Simulation summary

r2SCAN+U run on triclinic CaNiP2O7 (P-1) finished: shear modulus of elasticity = 48 GPa, Young's modulus = 122 GPa
HSE06 run on monoclinic Na2Mo3Te3O16 (C2) finished: calculated smallest direct gap = 3.80 eV [expt.: band gap = 2.95 eV]
r2SCAN run on A15 Zr3Au (Pm-3n) finished: shear modulus of elasticity = 56 GPa, Young's modulus = 146 GPa
PBEsol run on (001)-oriented tetragonal TbTa2Os2 surface (I4/mmm) finished: E_surf = 1.88 J m⁻²
HSE06 run on monoclinic Pr2GeP (P21/c) finished: ΔH_f = -1.24 eV atom⁻¹
r2SCAN run on Mo3Ni (Pm-3n), (110) surface, no spin finished: E_surf = 3.08 J m⁻²
r2SCAN run on hexagonal NdAuIn (P-62m) (remark: 4f moments left out) finished: net spin moment = 0.00 μ_B/atom
r2SCAN run on orthorhombic MnAm2N3 (Immm) finished: bulk modulus B = 160 GPa
r2SCAN run on cubic Ti5Re11 (Pm-3m) finished: net spin moment = 0.00 μ_B/atom
r2SCAN run on (0001)-oriented hexagonal Y5Ge3 surface (P63/mcm) finished: work function = 2.34 eV
r2SCAN run on Li2Zn2W2O9 (P21/c), no spin finished: calculated smallest direct gap = 3.44 eV
r2SCAN run on monoclinic ScHf5N5 (C2/m), dilute solid solution of magnesium finished: solution energy of Mg on the Hf site = 0.85 eV, ΔH_sol(Mg on Hf site) at saturation = 0.85 eV, relaxation volume of Mg on the Hf site = -1.5 Å^3